r²SCAN predicts that Ga2BAs3O12 [P6_3/m, #176] has a ΔEf of -1.69 eV atom⁻¹.

r²SCAN predicts that Co2VAl [Fm-3m, #225] has a ΔEf of -0.44 eV atom⁻¹.

r²SCAN gives ordered ScSe0.25S0.75 [Cmmm, #65] a ΔEf of -2.04 eV atom⁻¹.

r2SCAN+U gives Ba2NiNbO6 [P6_3/mmc, #194] a ΔEf of -2.74 eV atom⁻¹.

r2SCAN+rVV10 predicts that Ca15MgBi8I8 [Pc] has a ΔEf of -1.33 eV atom⁻¹.

HSE06 predicts that Ti2SnO5 [Cmcm, #63] has a ΔEf of -2.57 eV atom⁻¹.

Experiment gives K5As4 (C2/m) a formation enthalpy of -452.7 kJ/mol (298 K). PBEsol gives K5As4 [C2/m, #12] a ΔEf of -0.43 eV atom⁻¹.

r2SCAN+rVV10 predicts that Cd5Te4Se [I-4] has a ΔEf of -0.53 eV atom⁻¹.

r²SCAN predicts that La4Si2PO8Cl [P2_1/m, #11] has a ΔEf of -3.26 eV atom⁻¹.

r²SCAN gives Ac4C9 [I-43d, #220] a ΔEf of -0.21 eV atom⁻¹.

HSE06 gives gadolinite-(Y) (Y2Be2FeSi2O10) a ΔEf of -3.07 eV atom⁻¹.

r2SCAN+rVV10 predicts that ZrNiGe [Pnma, #62] has a ΔEf of -0.85 eV atom⁻¹.

r²SCAN gives Cu2MgGeO4 [P2/c] a ΔEf of -1.65 eV atom⁻¹.

r2SCAN+rVV10 predicts that SiC3 [I-42d, #122] has a ΔEf of 0.31 eV atom⁻¹.

r2SCANh gives Ca7Zn8PdO16 [Pmn21] a ΔEf of -2.21 eV atom⁻¹.

Measurements on ThS2 (Pnma) find a formation enthalpy of -626.3 kJ/mol, or -2.164 eV/atom (298 K). HSE06+D3 predicts that ThS2 [P6_3/mmc, #194] has a ΔEf of -1.77 eV atom⁻¹.

r2SCAN+rVV10 predicts that Ca4HfP2Se3 [R-3m] has a ΔEf of -1.95 eV atom⁻¹.

r²SCAN predicts that Y6ScZr3Pt6 [P312] has a ΔEf of -1.03 eV atom⁻¹.

r²SCAN gives Sr13Bi6O4 [P4/mmm, #123] a ΔEf of -1.79 eV atom⁻¹.

r2SCAN+rVV10 gives Cs2AgVTe4 [Fddd, #70] a ΔEf of -0.75 eV atom⁻¹.

HSE06 predicts that Os2TiGe [Fm-3m, #225] has a ΔEf of -0.59 eV atom⁻¹.

HSE06+D3 predicts that Cd5(SH)2S3Br2 [P21/m] has a ΔEf of -0.65 eV atom⁻¹.

HSE06+D3 predicts that ScIn(NH2)S2Cl [P21/m] has a ΔEf of -1.14 eV atom⁻¹.

r2SCAN+rVV10 gives Ca4LaCu4O8Cl2 [I4/mmm, #139] a ΔEf of -2.27 eV atom⁻¹.

HSE06 predicts that Ag2HgSiO4 [Fmm2] has a ΔEf of -1.13 eV atom⁻¹.

r2SCAN+rVV10 predicts that AgAlP2S6 [P2_1, #4] has a ΔEf of -0.53 eV atom⁻¹.

r2SCANh predicts that Pb2La15Ga2Al13O48 [R3] has a ΔEf of -3.38 eV atom⁻¹.

r2SCAN+rVV10 gives GeSi14C15 [Cm, #8] a ΔEf of -0.28 eV atom⁻¹.

PBEsol predicts that CsLaIr4Ge2Si2 [P4/mmm] has a ΔEf of -0.67 eV atom⁻¹.

HSE06 gives ScVO3 [R-3, #148] a ΔEf of -3.21 eV atom⁻¹.

r2SCAN+rVV10 predicts that Rb2Au [P-3m1] has a ΔEf of -0.11 eV atom⁻¹.

In the lab, V2O5 (Pmmn) shows a formation enthalpy of -2.296 eV/atom (powder, 298 K, standard enthalpy quoted from the CRC Handbook). r²SCAN predicts that gamma′-V2O5 [Pnma, #62] has a ΔEf of -2.46 eV atom⁻¹.